{"compound": "Sn2Ge3S2Se3(010) surface", "space_group": "Cm", "system": "5.9 Å film", "method": "HSEsol", "calculated band gap [eV]": 0.88}
{"compound": "TaSnPtS6", "space_group": "Cm", "system": "free-standing 2D crystal, 2 layers", "method": "DFT-HSE06", "calculated band gap [eV]": 0.00}
{"compound": "Sb4SeTe5", "space_group": "P2/m", "method": "DFT (LDA)", "remark": "doubtful: the gap is so narrow that the bands may be crossed or inverted", "calculated band gap [eV]": 0.13}
{"compound": "barium trisulfide", "space_group": "Aea2", "method": "DFT-HSE06", "calculated band gap [eV]": 2.19, "experiment": "BaS3 (P-421m): band gap 2.51 eV (nanostructure, diffuse reflectance)"}
{"compound": "Ti6C3N2(110) surface", "space_group": "C2/m", "system": "13.0 Å film", "method": "DFT-HSE06", "calculated band gap [eV]": 0.00}
{"compound": "Ba2CaS3", "space_group": "Immm", "method": "DFT-PBEsol", "calculated band gap [eV]": 2.01}
{"compound": "CaPt2GeSi", "space_group": "P4/nmm", "method": "DFT-PBEsol", "calculated band gap [eV]": 0.00}
{"compound": "Pt2B", "system": "(010) film, about 8 Å thick, with Pd for the outermost Pt", "method": "WC", "calculated band gap [eV]": 0.00}
{"compound": "MgSc3Zn", "system": "(010) film, about 10 Å thick ({001} on the underlying tetragonal axes)", "method": "DFT-r2SCAN", "calculated band gap [eV]": 0.00}
{"compound": "CaNiGa2(110) surface", "space_group": "Cmcm", "system": "3.7 Å film", "method": "vdW-DF", "calculated band gap [eV]": 0.00}
{"compound": "barium ruthenium trioxide", "space_group": "Imma", "method": "DFT-HSE06", "calculated band gap [eV]": 0.00}
{"compound": "Pb3SnS4(010) surface", "space_group": "P21/m", "system": "10.3 Å film", "method": "HSEsol", "calculated band gap [eV]": 1.37}
{"compound": "AuAlS2", "space_group": "R-3m", "method": "DFT-HSE06", "calculated band gap [eV]": 2.48}
{"compound": "NiNbO4", "space_group": "I41md", "method": "HISS", "calculated band gap [eV]": 2.70}
{"compound": "PtCu2(10-10) surface", "space_group": "P-3m1", "system": "4.6 Å film", "method": "DFT-HSE06", "calculated band gap [eV]": 0.00}
{"compound": "AgAs2", "space_group": "P21/c", "system": "(001) surface, 11.6 Å film", "method": "mTASK", "calculated band gap [eV]": 0.18}